DFT results

YSc₄N₅ (C2/m, no. 12)
functional: MACE-MPA-0 (machine-learned potential)
B0: 179 GPa

TiSiGe (C2/m)
functional: optB88-vdW
density of states within about 0.4 eV of the Fermi energy: 0.333 states/eV per atom

Al₂B₄N₅Sb (P3m1, no. 156)
functional: PBE+D3(BJ)
atomic volume: 11 Å³/atom

SnGeO2 (Cmc21)
functional: DFT (LDA)
computed energy gap: 1.4 eV

CdZnS₂ (P3̄m1, no. 164)
functional: PW91
E_f: -0.6 eV/atom

selenium (C2/m, no. 12)
functional: MACE-MPA-0 (machine-learned potential)
remark: doubtful: it relaxed to a cell whose proportions differ from the given one's by over 8%
atomic volume: 23 Å³/atom
observed: Se (P21/c): volume = 28.47 Å³/atom (173 K, diffraction)

MnFePb₄ (I422, no. 97)
functional: DFT-PBEsol
density: 11.93 g/cm3
mean distance to the closest neighbouring atom: 2.862 Å
unit-cell parameter a: 6.909 Å
c-axis lattice parameter: 5.480 Å
mean Pb-site bond distance (CN = 15): 3.344 Å

SrPbRu2O6 (I-42m), +1.6% biaxial strain in the (100) plane
functional: MACE-MPA-0 (machine-learned potential)
total energy per atom referenced to zero strain: 4.181 meV/atom
mean in-plane normal stress in the tension-positive convention: 3.273 GPa

SrAl₂HfO₆ (R32, no. 155)
functional: HSE06@PBE
computed min. direct gap: 5.504 eV

Mg₂TiHfO₆ (R3, no. 146)
functional: MACE-MPA-0 (machine-learned potential)
arithmetic mean of the Voigt and Reuss shear moduli: 78.81 GPa
E_VRH: 201.3 GPa
elastic modulus C11: 294.6 GPa
elastic modulus C12: 122.0 GPa
elastic modulus C13: 75.38 GPa
elastic modulus C33: 237.5 GPa

VMnAs (P4/nmm, no. 129), +1.5% biaxial strain in the (100) plane
functional: DFT-PBE
remark: doubtful: the cells may differ in a second way, such as a distortion that only some of them made, so their differences needn't come from the stated change
magnetic moment: 0.8 μB/atom

BaSrZr₂O₆ (Fm3̄m, no. 225), at 8 GPa
functional: DFT-PBEsol
effective mass of electrons: 0.47 m₀

Al₂PAs (P3m1, no. 156)
functional: GFN1-xTB (tight binding)
B0: 69 GPa

PbGeSi6 (P3m1)
functional: DFT-PBE
density: 4.057 g/cm3
mean distance to the closest neighbouring atom: 2.416 Å
unit-cell parameter a: 3.987 Å
c-axis lattice parameter: 13.33 Å
mean Pb-site bond distance (CN = 4): 2.617 Å

cubic silver niobium oxide, on the lattice of NaNbO3
functional: BLYP
remark: doubtful: the differences between the cells may be largely numerical noise or rounding
effective mass of electrons: 0.39 m₀

ScGaN₂ (P3m1, no. 156)
functional: DFT-PBEsol
effective mass of electrons: 0.21 m₀

rock-salt strontia
functional: GW (G0W0@PBE)
computed energy gap: 5.1 eV
observed: band gap = 5.8 eV

ZrMoN₂ (P3̄m1, no. 164), +1% biaxial strain in the (0001) plane
functional: DFT-PBE
total energy per atom referenced to zero strain: 3.435 meV/atom
mean in-plane normal stress in the tension-positive convention: 4.799 GPa

silver plumbite (C2/c, no. 15)
functional: HSE06@PBE
computed min. direct gap: 2.704 eV

lead tetrafluoride, 2D sheet
functional: DFT-PBE
unit-cell parameter a: 4.370 Å
mean distance to the closest neighbouring atom: 2.059 Å
thickness between the outermost atoms: 3.949 Å

PNbS₄ (I4̄, no. 82), +1% biaxial strain in the (001) plane
functional: DFT-PBEsol
strain perpendicular to the (001) plane: -1.053 %

YInGa2O6 (P-3m1)
functional: DFT-PBE
effective mass of electrons: 0.30 m₀

TiSSe, sheet
functional: DFT-PBEsol
unit-cell parameter a: 3.408 Å
mean distance to the closest neighbouring atom: 2.443 Å
thickness between the outermost atoms: 2.979 Å
d_min(S–first shell): 2.387 Å
longest S–neighbour distance in the first coordination sphere: 2.387 Å

zinc-blende SiGe (F-43m)
functional: DFT-PBE
B0: 75 GPa